Calculated properties

According to DFT (LDA), GaIr₂Hf (I4/mmm) (-0.8% (001) biaxial strain) has an atomic volume of 14.9 Å^3/atom. According to optB88-vdW, CoPS (Pmn21) (+2% uniaxial strain along [100]) has an atomic volume of 13.9 Å^3/atom. According to MACE-MPA-0 (machine-learned potential), Cd5SnS5Te (P3m1) has an atomic volume of 22.7 Å^3/atom. At the DFT-PBEsol level, Al₂SiTe (I4̄2d) shows an atomic volume of 26.2 Å^3/atom. In the lab, NbN (P63/mmc) shows a volume of 10.55 Å³/atom (diffraction). According to DFT-r2SCAN, anti-NiAs-type niobium nitride has an atomic volume of 10.7 Å^3/atom. According to DFT-HSE06, ordered Ba₀.₅Ca₀.₅N₂ (C2) has an atomic volume of 15.7 Å^3/atom. At the r2SCAN+rVV10+SOC level, Pb₅CuY (P4/mmm) shows an atomic volume of 26.8 Å^3/atom. At the PET-OMat-S (machine-learned potential) level, ordered YHf₀.₇₅Zr₀.₂₅As (C2/m) shows an atomic volume of 22.1 Å^3/atom. As measured, unstrained NiSi2 (Fm-3m) has a volume of 13.17 Å³/atom (diffraction). According to DFT-r2SCAN, fluorite-type nickel disilicide (-0.75% (110) biaxial strain) has an atomic volume of 12.9 Å^3/atom. As measured, IrGa2 (Cmcm) has a volume of 15.32 Å³/atom (diffraction). At the DFT-r2SCAN level, IrGa2 (Immm) shows an atomic volume of 14.3 Å^3/atom. In experiments on unstrained AgGaO2 (Pna21), the volume is 13.59 Å³/atom (293 K, diffraction). According to DFT-HSE06, silver gallium oxide (I4̄2d) (uniaxially strained by -2.4% along [110]) has an atomic volume of 13.6 Å^3/atom. At the DFT (LDA) level, RhIr₃ (P4/mmm) shows an atomic volume of 13.7 Å^3/atom. According to DFT-PBEsol, GaB₂P₂Sb (P3m1) (at p = 10 GPa) has an atomic volume of 15.2 Å^3/atom. According to MACE-MPA-0 (machine-learned potential), HfTi4Mn (C2/m) has an atomic volume of 16.6 Å^3/atom. According to DFT-PBEsol, Ga5AlN2P4 (P3m1) (+1.6% biaxial strain in the (11-20) plane) has an atomic volume of 17.5 Å^3/atom. According to PET-OMAD-S (machine-learned potential), InMgZr₂ (Pmmm) has an atomic volume of 21.1 Å^3/atom. At the HSE12s level, Ti₆Si₂C (P6̄2m) shows an atomic volume of 13.8 Å^3/atom. At the DFT-r2SCAN level, KCP (Cc) shows an atomic volume of 30.5 Å^3/atom. At the EAM (force field) level, MoTi₄ (R3̄m) shows an atomic volume of 17.3 Å^3/atom. At the mBEEF level, CaSnTe2 (R-3m) shows an atomic volume of 33.1 Å^3/atom. According to DFT-PBEsol, Pd3Cu (Pm-3m) has an atomic volume of 13.8 Å^3/atom. According to DFT-PBEsol, BeCsBr₃ (Cmc2₁) has an atomic volume of 32.8 Å^3/atom. According to DFT-HSE06, KB₃S₅ (P1) (uniaxially strained by +1.2% along [010]) has an atomic volume of 21.6 Å^3/atom. According to rVV10, 1T-hafnium disulfide (P3̄m1) has an atomic volume of 22.7 Å^3/atom. According to DFT (LDA), CdSbO₂F (P2₁/m) has an atomic volume of 14.9 Å^3/atom. According to DFT-PBEsol, NaH₃N₃C₃O₃Cl (R3m) (-1.5% (0001) biaxial strain) has an atomic volume of 13.6 Å^3/atom. In experiments on unstrained Ta2Se (P4/nmm), the volume is 18.67 Å³/atom (diffraction). At the rVV10 level, Ta₂Se (P4/nmm) (uniaxially strained by +2.4% along [100]) shows an atomic volume of 19.9 Å^3/atom. At the r2SCAN+D3(BJ) level, Sc₂SSeTe (P2₁/m) shows an atomic volume of 25.4 Å^3/atom. At the PET-OMAD-S (machine-learned potential) level, GeTiO₄ (Cmmm) shows an atomic volume of 9.9 Å^3/atom. According to BEEF-vdW, InAlP2 (P-4m2) has an atomic volume of 23.5 Å^3/atom. According to DFT-r2SCAN, InAgLaMg (F4̄3m) has an atomic volume of 24.9 Å^3/atom. At the rigid-ion Morse (force field) level, zinc metatitanate (Cmc2₁) (uniaxially strained by +3% along [010]) (remark: doubtful: it relaxed to a cell whose proportions differ from the given one's by over 8%) shows an atomic volume of 10.4 Å^3/atom.